DFT results

Crystal & Space group & System & Method & Remark & Result & experiment \\
\hline
MoCu$_5$ & R-3c & -1.5% isotropic strain within the (0001) plane & EAM (force field) & - & volume 12.5 Å³/atom & - \\
InSbSeTe$_2$ & R3m & +1.5% uniaxial deformation along [1-100] & PBE+D3(BJ) & - & energy relative to the unstrained cell 1.094 meV/atom; uniaxial stress, positive in tension 0.806 GPa & - \\
hcp technetium & P6$_3$/mmc & pressurized to 20 GPa & PBEsol & - & change in volume -5.247 % & - \\
disodium peroxide & P-62m & - & mBJ & - & calculated band gap 5.22 eV & - \\
cubic niobium mononitride & - & - & r²SCAN & - & density of states within about 0.2 eV of the Fermi level 0.432 states/eV per atom; mean Fermi velocity 8.994 10⁵ m/s & - \\
HfSiC$_2$ & P6$_3$mc & - & PBEsol & - & elastic constant C13 127.7 GPa; elastic constant C33 267.7 GPa; elastic constant C44 29.91 GPa; Poisson's ratio (Hill average) 0.354; longitudinal speed of sound in a polycrystal 5.809 km/s; transverse speed of sound in a polycrystal 2.764 km/s & - \\
Gd2O3 & P-4m2 & - & PBEsol & - & largest spin moment on one atom 6.754 μB; energy relative to the Ia-3 structure 213.5 meV/atom & - \\
WMoSe$_4$ & P-3m1 & - & LDA & - & mean electron effective mass 0.57 m_e & - \\
CdZn$_2$Te$_3$ & P3m1 & +1% uniaxial deformation along [1-100] & PBE & - & mean transverse strain -0.281 % & - \\
Cd$_4$S$_3$Se & Cm & pressurized to 6 GPa & HSE06@PBE & - & calculated band gap 1.97 eV & - \\
cadmium(II) sulfide & P6$_3$mc & - & MACE-MPA-0 (machine-learned potential) & - & volume 26.3 Å³/atom & CdS (F-43m): volume 24.81 Å³/atom (diffraction) \\
calcium chromite & Imma & - & PBEsol & - & volume 10.8 Å³/atom & CaCr2O4 (Pmmn): volume 11.79 Å³/atom (diffraction) \\
CdZnO$_2$ & P4/nmm & - & LDA & - & density of states within about 0.2 eV of the Fermi level 0.182 states/eV per atom & - \\
CaF2-type nickel disilicide & - & -1.2% uniaxial deformation along [001] & GFN1-xTB (tight binding) & - & lowest optical phonon at the zone centre (negative if imaginary) 171.8 cm⁻¹ & - \\
MnFeNiO$_4$ & Imma & pressurized to 7.5 GPa & PBE & - & net magnetic moment 0.14 μB/atom & - \\
Fe$_5$Ni & R-3m & +1.6% isotropic strain within the (11-20) plane & PBE & doubtful: the average over energy may be far from the value at the Fermi level itself, and can even change the other way & density of states within about 0.2 eV of the Fermi level 0.949 states/eV per atom; spin polarisation near the Fermi level -50.42 % & - \\